Computed values

When Nb2TaCO2 (Cm, #8) is calculated with r²SCAN, the volume is 11.4 Å³/atom.
We ran GGA-PBEsol on kyanite (Al2SiO5) (P-1, #2) and found that its volume is 9.2 Å³/atom. As measured, it has a volume of 9.17 Å³/atom (diffraction).
When MgSn3O4 (Pmm2) is calculated with r²SCAN+D3(BJ), the density is 5.394 g/cm³, the mean distance to the nearest neighbour is 2.093 Å, the lattice constant a is 3.777 Å, the lattice constant b is 7.600 Å, the lattice constant c is 4.767 Å and the mean distance from the Mg site to its 4 nearest neighbours is 1.995 Å.
When zinc-blende InP (F-43m) is calculated with LDA, the shear modulus (Hill average) is 34.40 GPa, the Young's modulus (Hill average) is 88.99 GPa, the elastic constant C11 is 101.5 GPa, the elastic constant C12 is 56.96 GPa and the elastic constant C44 is 46.07 GPa. Experimentally, it has a shear modulus of 34 GPa, a Young's modulus of 92 GPa (zincblende, single crystal, 300 K, any direction within (111) plane, derived from measured elastic constants, ultrasound velocity), a C11 of 102.2 GPa (zinc-blende, single crystal, 298 K, average of three measurements, ultrasound velocity), a C12 of 57.6 GPa (single crystal, 298 K) and a C44 of 45.6 GPa.
We ran GGA-PBEsol on Al3ScC3 (P6_3/mmc, #194) (+0.5% uniaxial deformation along [0001]) and found that its mean transverse strain is -0.073 %.
We ran GGA-PBE on VWO4 (Cmmm, #65) (+0.5% uniaxial deformation along [010]) and found that its volume is 10.9 Å³/atom.
We ran GFN1-xTB (tight binding) on MoWSSe3 (P3m1, #156) ((0001) plane strained biaxially by +3%) and found that its hole mass (harmonic mean over directions) is 0.715 m_e, its energy relative to the unstrained cell is 18.53 meV/atom and its mean in-plane stress, positive in tension is 5.038 GPa.
When BeCl2 (Fm-3m) is calculated with PBE+D3(BJ), the lowest optical phonon at the zone centre (negative if imaginary) is -301.2 cm⁻¹ and the mean electronic relative permittivity is 4.546.
We ran SevenNet-0 (machine-learned potential) on Al2CuPt (P4/mmm, #123) and found that its volume is 14.1 Å³/atom.
When tin monocarbide (P6_3mc, #186) is calculated with GGA-PBE, the volume is 16.4 Å³/atom.
We ran vdW-DF2 on InAlN2 (Cm, #8) ((001) plane strained biaxially by +1.5%) and found that its hole mass (harmonic mean over directions) is 0.439 m_e.
When OsMoSe2Te2 (P2/m, #10) is calculated with LDA (remark: doubtful: it includes the strain energy of another functional's geometry), the energy of formation is -0.10 eV/atom.
When Ga2InN3 (I-4m2, #119) (-2% uniaxial deformation along [001]) is calculated with GW (G0W0 from PBE), the calculated band gap is 1.50 eV.
We ran GGA-PBEsol on cubic HfO2 (Fm-3m) (remark: doubtful) and found that its mean distance to the nearest neighbour is 2.185 Å.
When tungsten triselenide (P4/ncc, #130) ((001) plane strained biaxially by -1%) is calculated with HSE, the calculated band gap is 0.67 eV.
When AlB2N3 (Amm2, #38) (pressure: 4 GPa) is calculated with PBE+D3(BJ), the longest distance from N to its first shell of neighbours is 1.646 Å and the change in volume is -9.299 %.